Computed values

With DFT (PBE), we obtain for hcp Ca (space group No. 194) (unrelaxed symmetry: Cmcm) a volume of 41 Å^3/atom. In experiments on Ca (Fm-3m), the volume is 43.63 Å³/atom (299 K, diffraction).

Calculations on PdPtGeSi (space group No. 6) (+1% (001) biaxial strain) with rVV10 yield a density of states N(E) averaged over approximately E_F ± 0.2 eV of 0.249 states/eV per atom.

Calculations on VTiCN (space group No. 160) (+2% axial strain in the [1-100] direction) with GFN1-xTB (tight binding) yield a strain energy per atom of 3.546 meV per atom and a tension-positive uniaxial stress of 5.828 GPa.

Calculations on FePt2Co (space group No. 123) with DFT (PBEsol) yield a volume of 13 Å^3/atom.